Simulation summary

r²SCAN+rVV10 run on AgMgCdInTe₄ (I4̄) finished: formation energy = -0.5 eV per atom
DFT-r2SCAN run on Al₂ZrO₅ (Cmcm) finished: computed band gap = 2.4 eV
DFT-r2SCAN run on LiBeSc₅V₂N₈ (P3m1) finished: bulk modulus = 216 GPa
DFT-r2SCAN run on magnesite (magnesium carbonate) (R3̄c) finished: volume = 9 Å³ per atom; vs expt.: volume 9.30 Å³/atom (diffraction)
r²SCAN+U run on NaBaFe₃O₆ (Ia3̄) finished: largest atomic moment = 3.73 μB, magnetisation = 0.00 T, lead of parallel spins over the best other order = -211 meV per magnetic atom
DFT-r2SCAN run on L12-ordered CoNi₃ finished: magnetic moment = 1.0 μB per atom; vs expt.: CoNi3 (Fm-3m): saturation moment per atom 0.9 μB (extrapolated to 0 K and infinite field, magnetic induction)
DFT-r2SCAN run on Hf₃CdB₄ (P6̄m2) finished: shear strain at the peak stress = 6 %, ideal shear strength of the (001) planes along a = 3.8 GPa
r²SCAN+rVV10 run on Li₃Bi (trilithium bismuthide) (P6₃/mmc) finished: formation energy = -0.6 eV per atom; vs expt.: Li3Bi (Fm-3m): formation enthalpy -230 kJ/mol (298 K, thermochemical tables)